Computed values

HISS+SOC predicts that monoclinic Cu2InGaSe2Te2 [C2, #5] has a calculated band gap of 1.19 eV. r2SCAN meta-GGA predicts that the (100) surface of tetragonal scandium titanium tin oxide (Sc2Ti2Sn2O) [I4/mmm, #139] (thickness t = 6.2 Å) has a work function of 3.73 eV. vdW-DF3-opt1 predicts that a substitutional Pb impurity at the Si site (PbSi) in rhombohedral calcium palladium silicide (Ca2Pd6Si) [R-3m, #166] (substitution level 1/4) has a density of states within about 0.4 eV of the Fermi level of 0.253 states/eV per atom. r2SCAN+rVV10 predicts that a substitutional Cl impurity at the O site (ClO) (next to 2 B) in okayamalite (Ca2B2SiO7) (substitution level 1/28) has a calculated widest gap near the Fermi level of 5.951 eV and a calculated gap between filled and empty levels of 0.000 eV. DFT (PBEsol) gives a substitutional Rh impurity at the Ir site (RhIr) in orthorhombic lanthanum iridium oxide (La3IrO7) [Cmcm, #63] (substitution level 1/4) a density of states within about 0.4 eV of the Fermi level of 0.404 states/eV per atom, a spin polarisation near the Fermi level of -34.02 %, a net spin moment of the cell of 7.589 μB and a largest spin moment on one atom of 0.958 μB. r2SCAN+SOC predicts that TaPt3S4Se4 [P3m1] has a density of states within about 0.4 eV of the Fermi level of 0.200 states/eV per atom. r2SCAN+D3(BJ)-ATM gives a neutral O monovacancy (VO) (site 3 of 4) in triclinic calcium copper tungsten oxide (CaCuW2O8) [P-1, #2] (relative to the pure elements, supercell of 36 atoms) (remark: doubtful: it includes the strain energy of another functional's geometry) a defect formation energy of 3.95 eV. DFT (PBEsol) predicts that orthorhombic intermetallic Fe3Al2 [Fdd2, #43] has a longitudinal speed of sound in a polycrystal of 5.777 km/s, a transverse speed of sound in a polycrystal of 2.410 km/s and an elastic Debye temperature of 353.7 K. DFT (PBEsol) predicts that WMoCr [P4/nmm] has an energy of formation of 0.07 eV per atom. r2SCAN meta-GGA gives a substitutional C impurity at the O site (C_{O}) in rhombohedral V2O3 (substitution level 1/24) a density of states within about 0.4 eV of the Fermi level of 0.456 states/eV per atom, a spin polarisation near the Fermi level of 97.50 %, a net spin moment of the cell of 30 μB and a largest spin moment on one atom of 1.661 μB. HSE06 hybrid DFT gives the (110) surface of cubic intermetallic Ti2MoAu [Fm-3m, #225] (thickness t = 8.9 Å) (remark: doubtful: it includes the strain energy of another functional's geometry) a surface energy of 2.15 J/m². N12 gives the (110) surface of Cs2Sb [Pnma] (8.8 Å film) an ionization potential of 1.14 eV. r2SCAN meta-GGA gives Sc2BiO [P4/nmm] a lattice constant a of 4.223 Å, a lattice constant c of 8.411 Å, a density of 6.971 g/cm³, a mean distance to the nearest neighbour of 2.380 Å and a shortest distance between two atoms of 2.174 Å. HSE06 hybrid DFT gives La2STe2 [Cmc21] a volume of 33.3 Å³ per atom. r2SCAN meta-GGA gives tetragonal intermetallic Fe2PtNi [I4/mmm, #139] a density of states within about 0.2 eV of the Fermi level of 0.602 states/eV per atom, a mean Fermi velocity of 4.972 10⁵ m/s, a spin polarisation near the Fermi level of -55.05 % and a largest spin moment on one atom of 3.111 μB. HSE06 hybrid DFT predicts that a neutral Cu monovacancy (VCu) (site 1 of 3) in tetragonal intermetallic Sr2Cu4GaSn3 [P-4m2, #115] (relative to the pure elements, supercell of 30 atoms) (remark: doubtful: it includes the strain energy of another functional's geometry) has a defect formation energy of 0.69 eV. r2SCAN+SOC gives the (111) surface of cubic titanium telluride (Ti3Te) [Pm-3m, #221] (thickness t = 7.1 Å) a density of states within about 0.2 eV of the Fermi level of 1.454 states/eV per atom. r2SCAN+rVV10 predicts that Fe substituting for Cu (site 2 of 2) in Cu3V2O8 [P21/c] (1 in 6) (remark: not the ground state) has a calculated widest gap near the Fermi level of 0.566 eV and a calculated gap between filled and empty levels of 0.000 eV. Measurements on undoped Cu3V2O8 (P-1) find a band gap of 2.18 eV (powder, diffuse reflectance). optB86b-vdW predicts that Ta4CuGa [P4/mcc] has a density of states within about 0.4 eV of the Fermi level of 0.747 states/eV per atom. r2SCAN meta-GGA gives the (010) surface of KSr2RuO5 [Immm] (6.1 Å film) (remark: not the ground state) a surface energy of 0.94 J/m². OFR2 gives tetragonal intermetallic MoIr6Ga [P4/mmm, #123] an energy of formation of -0.28 eV per atom. GW (G0W0@r2SCAN) gives neutral antisite Hg on the Cd sublattice (HgCd) (site 2 of 5) in triclinic magnesium cadmium mercury telluride (MgCd5HgTe7) [P1, #1] (simulation box of 28 atoms) a calculated widest gap near the Fermi level of 1.335 eV and a calculated gap between filled and empty levels of 1.335 eV. HSE06 hybrid DFT predicts that the (101) surface of tetragonal intermetallic NiAuIn4 [P4/mmm, #123] (thickness t = 14.6 Å) has a density of states within about 0.2 eV of the Fermi level of 0.368 states/eV per atom. N12 gives the (100) surface of tetragonal indium gallium aluminum telluride (In2GaAlTe4) [I-42m, #121] (thickness t = 16.6 Å) (remark: doubtful: the cells may differ in a second way, such as a distortion that only some of them made, so their differences needn't come from the stated change) an ionization potential of 4.78 eV. MACE-MPA-0 (machine-learned potential) gives a neutral S monovacancy (VS) (site 3 of 3) in hexagonal beryllium lanthanum chromium sulfide (BeLa3CrS7) [P6_3, #173] (relative to the pure elements, supercell of 24 atoms) (remark: not the ground state) a defect formation energy of 2.39 eV. r2SCAN+D3(BJ)-ATM predicts that a substitutional Se impurity at the O site (SeO) (4-fold site) in orthorhombic LaTiO3 [Pnma, #62] (substitution level 1/24) (remark: doubtful: it includes the strain energy of another functional's geometry) has a substitution energy of 5.54 eV. r2SCAN meta-GGA gives BaIn2O4 [R-3m] a volume of 17.3 Å³ per atom. As measured, BaIn2O4 (P21/c) has a volume of 14.68 Å³/atom (diffraction). HLE17 gives the (10-10) surface of Hf2TiAl3 [P63/mmc] (9.2 Å film) a work function of 4.47 eV. HSE06 hybrid DFT predicts that tetragonal strontium manganese rhenium silicide (Sr4MnRe3Si4) [I-42m, #121] (remark: not the ground state) has a calculated band gap of 0.00 eV. DFT-LDA gives a substitutional Br impurity at the O site (BrO) (site 3 of 4) in monoclinic strontium bismuth oxide (SrBi2O4) [C2/m, #12] (substitution level 1/16) (remark: doubtful: it includes the strain energy of another functional's geometry) a substitution energy of 2.47 eV. r2SCAN meta-GGA gives a neutral C vacancy (next to 6 Mo) in TaWMo2C4 [P3m1] (32-atom cell) a mean outward shift of the defect site's first shell of neighbours of 0.027 Å and a largest shift of a host atom of 0.048 Å. vdW-DF2 gives a substitutional Bi impurity at the Al site in C54 RuAl$_{2}$ (on 1 of 16 sublattice sites) a calculated widest gap near the Fermi level of 0.262 eV and a calculated gap between filled and empty levels of 0.000 eV. In experiments on undoped RuAl2 (Fddd), the band gap is 0.3 eV (polycrystal, 95% dense, Arrhenius fit of resistivity above 500 K).